DFT results

Q: What does PET-OMat (a learned potential that was trained on PBE), at its own relaxed structure and not DFT's give for K2O2 (space group Cmce)?
A: The volume is 19.8 Å³/atom.
As measured, K2O2 (Cmce) has a volume of 19.10 Å³/atom (diffraction).

Task: estimate the r2SCAN+rVV10 result for Ag5CsTe3 (space group P4_2/mnm).
Answer: lattice constant a 14.619 Å and lattice constant c 4.547 Å
Experiment gives it a = 14.67, c = 4.6 Å.

Q: What does B3LYP give for TbIG (Fe5O12Tb3)?
A: The isotropic shear modulus is 77.2 GPa, the isotropic Young's modulus is 199 GPa, the isotropic Poisson's ratio is 0.289, the elastic constant C11 is 260 GPa, the elastic constant C12 is 106 GPa and the elastic constant C13 is 106 GPa.

Q: What does vdW-DF-cx give for post-perovskite CaO3Pt?
A: The bulk modulus is 164 GPa.

Task: estimate the r2SCAN, corrected for spin-orbit coupling result for YAuGe (space group P63mc).
Answer: energy of formation -0.94 eV/atom

Q: What does vdW-DF2 give for BiClTe (space group P6_3mc)?
A: The lattice constant a is 4.453 Å and the lattice constant c is 12.892 Å.
Experimentally, BiClTe (P63mc) has a = 4.245, c = 12.399 Å (hexagonal layered low-pressure phase, single crystal, single-crystal XRD).

Task: estimate the vdW-DF3-opt2 result for omeiite (As2Os).
Answer: theoretical band gap 0.59 eV
In the lab, it shows an optical gap of 0.9 eV (300 K, direct).

Q: What does r²SCAN give for AuEuSb (space group P6_3/mmc)?
A: The energy of formation is -0.99 eV/atom.

Q: What does revPBE give for Cu6Sn5 (space group C2/c)?
A: The lattice constant a is 11.210 Å, the lattice constant b is 7.450 Å, the lattice constant c is 10.032 Å and the cell angle β is 98.72 degrees.
In the lab, it shows a = 11.022, b = 7.282, c = 9.827 Å (on the paper's own axes).

Q: What does RPBE give for C15 Fe2Y?
A: The energy of formation is -0.06 eV/atom.

Task: estimate the BLYP result for tetragonal GeO2.
Answer: isotropic shear modulus 116 GPa, isotropic Young's modulus 286 GPa, isotropic Poisson's ratio 0.235, elastic constant C11 232 GPa, elastic constant C12 114 GPa and elastic constant C13 137 GPa
In the lab, it shows a shear modulus of 150.9 GPa (rutile, 293 K, Hill average of single-crystal elastic constants, ultrasonic pulse), a Young's modulus of 378 GPa (tetragonal), a Poisson's ratio of 0.256 (rutile, 293 K, Hill average of single-crystal elastic constants, ultrasonic pulse), a C11 of 337.2 GPa (single crystal, ultrasonics), a C12 of 188.2 GPa (rutile structure, 298 K) and a C13 of 187.4 GPa (single crystal, ultrasonics).

Q: What does PBEsol give for S3SnZr (space group Pnma)?
A: The theoretical least direct gap is 0.75 eV.
In experiments on it, the band gap is 1.21 eV (powder, optical measurement).

Task: estimate the rev-vdW-DF2 result for tetragonal BaO3Ti (space group P4mm).
Answer: theoretical least direct gap 2.25 eV
Experimentally, BaO3Ti (P4mm) has a smallest direct gap of 3.05 eV (tetragonal, single crystal, 298 K, from k^2 extrapolation, optical absorption edge).

Task: estimate the rev-vdW-DF2 result for K2O3Si (space group P2_1/c).
Answer: volume 16.7 Å³/atom
Experiment gives it a volume of 16.80 Å³/atom (diffraction).

Task: estimate the HSE06 with spin-orbit coupling result for Cs2Ge3Te8Zn (space group P2_12_12_1) (r2SCAN+rVV10 optimized structure).
Answer: theoretical least direct gap 1.04 eV
In experiments on Cs2Ge3Te8Zn (P212121), the band gap is 1.07 eV (orthorhombic).

Task: estimate the r²SCAN result for Cu2O2Sr (space group I4_1/amd).
Answer: energy of formation -1.51 eV/atom

Task: estimate the HSE06 result for B3CsO5 (space group P2_12_12_1) (structure relaxed at the r²SCAN level).
Answer: theoretical least direct gap 7.25 eV
Measurements on it find an optical gap of 7.42 eV (absorption edge).

Q: What does revPBE give for CsLiSO4 (space group Pnma)?
A: The volume is 18.3 Å³/atom.
In experiments on CsLiSO4 (Pnma), the volume is 16.19 Å³/atom (diffraction).

Task: estimate the HSE06 result for CsHO (space group Cmc2_1).
Answer: energy of formation -1.30 eV/atom
When CsHO (Cmcm) is measured, the formation enthalpy is -97.2 kcal/mol (298 K).

Q: What does LDA give for MgCr2O4 (space group Cmcm)?
A: The isotropic shear modulus is 112 GPa, the isotropic Young's modulus is 287 GPa, the isotropic Poisson's ratio is 0.282, the elastic constant C11 is 372 GPa, the elastic constant C12 is 143 GPa and the elastic constant C13 is 91.6 GPa.

Task: estimate the vdW-DF3-opt2 result for LuCoC2 (space group Amm2).
Answer: spin moment of Co 0.00 μB

Q: What does mTASK give for Ag2GeS3 (space group Cmc2_1) (structure relaxed at the r²SCAN level)?
A: The theoretical band gap is 1.65 eV.
As measured, it has a band gap of 2.04 eV (powder, UV-vis diffuse reflectance).

Task: estimate the BLYP result for hessite (Ag2Te) (remark: it relaxed far from the starting structure).
Answer: lattice constant a 14.111 Å, lattice constant b 6.296 Å, lattice constant c 9.039 Å and cell angle β 115.02 degrees
Experiment gives it a = 8.162, b = 4.467, c = 8.973 Å (monoclinic beta phase, P21/c setting, on the paper's own axes).

Q: What does r2SCAN, corrected for spin-orbit coupling give for skutterudite LaRu4Sb12?
A: The energy of formation is -0.41 eV/atom.